Simulation summary

Compound & Space group & Case & experiment & Theory & Remark & Result \\
\hline
cubic Hf3GeO8 & P-43m & - & - & HSE06@PBE & - & calculated E_g (direct) 6.254 eV \\
cubic FePb2TaO6 & Fm-3m & - & - & DFT (PBE) & not the ground state; doubtful: the gap is so narrow that the bands may be inverted & average electron effective mass 0.90 m_e \\
trigonal VSiC2 & P3m1 & - & - & DFT (PBEsol) & - & heat of formation 0.06 eV per atom \\
monoclinic Ru6CoNiSi4 & Pm & - & - & PET-OMat-S (machine-learned potential) & - & cell volume per atom 12.7 Å³/atom \\
monoclinic Ag4Cr3NiO8 & P2/m & - & - & PBE+U & - & calculated band gap on the k-point mesh, which may exceed the true gap (0 if below 0.1 eV) 0.00 eV \\
trigonal SnSi7C4Ge4 & P3m1 & - & - & PET-OMAD-S (machine-learned potential) & - & heat of formation 0.24 eV per atom \\
alpha-yttrium & - & +1.5% [11-20] uniaxial strain, lateral dimensions fixed & - & MEAM (force field) & - & E_strained − E_unstrained 1.738 meV per atom; uniaxial stress (tension positive) 1.105 GPa \\
orthorhombic In2Ga2AlN5 & Imm2 & - & - & MACE-MPA-0 (machine-learned potential) & - & bulk elastic modulus 143 GPa \\
orthorhombic FeCoPtNi & Pmmm & +2% (001) biaxial strain, out-of-plane dimension fixed & - & DFT-LDA & - & density of states N(E) averaged over approximately E_F ± 0.2 eV 0.821 states/eV per atom; spin polarisation of the electronic states near the Fermi level -45.02 %; largest on-site spin moment 2.839 μB \\
tetragonal Fe7CoNi6 & P4/mmm & +1.2% uniaxial strain parallel to [001] & - & MACE-MPA-0 (machine-learned potential) & - & E_strained − E_unstrained 0.952 meV per atom; uniaxial stress (tension positive) 2.265 GPa \\
tetragonal Sr2HfZrO6 & P4/mmm & - & - & mBJ & - & average electron effective mass 0.63 m_e \\
orthorhombic zinc metasilicate & Ibam & +2% (100) biaxial strain, out-of-plane dimension fixed & - & MACE-MPA-0 (machine-learned potential) & - & E_strained − E_unstrained 11.10 meV per atom; average in-plane stress (tensile positive) 5.947 GPa \\
BaPbTi2O6 & Fm-3m & - & - & GLLB-SC & - & calculated E_g (direct) 3.660 eV \\
CsCl-type caesium bromide & Pm-3m & at p = 3 GPa & CsBr (simple cubic, Pm-3m) at ambient pressure: melting point = 636 °C, or 909 K & r2SCAN meta-GGA & - & directional harmonic mean hole mass ⟨1/m_h*⟩⁻¹ 0.986 m_e; m.p. 1742 K \\
hexagonal magnesium diiodide & P63mc & - & MgI2 (P-3m1): density = 4.43 g/cm³ (observed density) & PBE+D3(BJ) & - & ρ_calc 4.589 g/cm^3; mean NN distance 2.911 angstrom; unit-cell parameter a 4.122 angstrom; cell parameter along the c axis 13.68 angstrom; average Mg-site bond length (6 nearest neighbors) 2.911 angstrom \\
merenskyite (palladium ditelluride) & - & ε_biax = -1% in the (0001) plane & - & DFT (PBE) & - & density of states N(E) averaged over approximately E_F ± 0.2 eV 0.502 states/eV per atom; E_strained − E_unstrained 1.914 meV per atom; average in-plane stress (tensile positive) -1.130 GPa \\
CuPt-ordered InGaP2 & - & ε_biax = -1.2% in the (10-10) plane & unstrained InGaP2 (alloy, F-43m): highest zone-centre phonon = 372 cm⁻¹ (infrared transmission) & PET-OMat-S+D3(BJ) (machine-learned potential) & without LO-TO splitting & highest phonon wavenumber at q = 0 (without LO–TO splitting) 363 cm-1 \\
rhombohedral Al3V3N8 & R-3m & ε_biax = -3% in the (0001) plane & - & DFT (PBE) & - & calculated band gap 0.22 eV \\
monoclinic Sn2PtS3Se3 & Cm & ε_biax = +2.4% in the (001) plane & - & DFT-LDA & - & calculated E_g (direct) 1.012 eV \\
orthorhombic WMo & Imma & initial symmetry C2/m & - & DFT-LDA & doubtful: it includes the strain energy of another functional's geometry & heat of formation 0.00 eV per atom \\
BaCd2Sb2 & P-3m1 & - & a = 4.77, c = 8.08 Å (single crystal, single-crystal X-ray diffraction) & DFT (PBE) & - & ρ_calc 6.039 g/cm^3; mean NN distance 3.052 angstrom; unit-cell parameter a 4.862 angstrom; cell parameter along the c axis 8.136 angstrom; average Sb-site bond length (4 nearest neighbors) 2.954 angstrom \\
tetragonal TeMoO6 & I4/m & - & - & DFT (PBEsol) & - & calculated band gap 0.77 eV \\
hexagonal scandium mononitride & P63mc & fixed InN cell & - & DFT (PBE) & - & lowest q = 0 optical phonon frequency ν_opt (minus sign if imaginary) 168.7 cm-1 \\
pyrochlore indium digermanate & - & at p = 4.5 GPa & - & DFT (PBEsol) & - & ε(0) 18.0 \\
rhombohedral thallium bismuth diselenide & R-3m & ε_biax = +2% in the (0001) plane & - & revPBE & - & cell volume per atom 32.6 Å³/atom \\
monoclinic Nb4W2C3 & C2/m & - & - & DFT (PBE) & - & density of states N(E) averaged over approximately E_F ± 0.2 eV 0.421 states/eV per atom \\
cubic magnesium metastannate & Pm-3m & - & - & PET-OMat-S (machine-learned potential) & without LO-TO splitting & highest phonon wavenumber at q = 0 (without LO–TO splitting) 753 cm-1 \\
orthorhombic HfZrTi2O8 & C222 & ε_biax = -2% in the (100) plane & - & vdW-DF & - & E_strained − E_unstrained 6.181 meV per atom; average in-plane stress (tensile positive) -3.696 GPa \\
monoclinic HfZrTi2Ge4Si4 & C2 & -1.2% uniaxial strain parallel to [100] & - & DFT (PBEsol) & - & maximum first-shell bond length around hafnium 2.891 angstrom; mean lateral strain ε_lat 0.242 % \\
NaRbAu2 & Fm-3m & - & - & r2SCAN+rVV10 & - & density of states N(E) averaged over approximately E_F ± 0.2 eV 0.064 states/eV per atom \\
tetragonal MnFeNi6 & P4/mmm & ε_biax = +0.5% in the (100) plane & - & DFT (PBEsol) & - & total magnetic moment per atom 1.20 μB per atom \\
cubic Ba2LaNbO6 & Fm-3m & - & - & PET-OMat-S (machine-learned potential) & - & bulk elastic modulus 120 GPa \\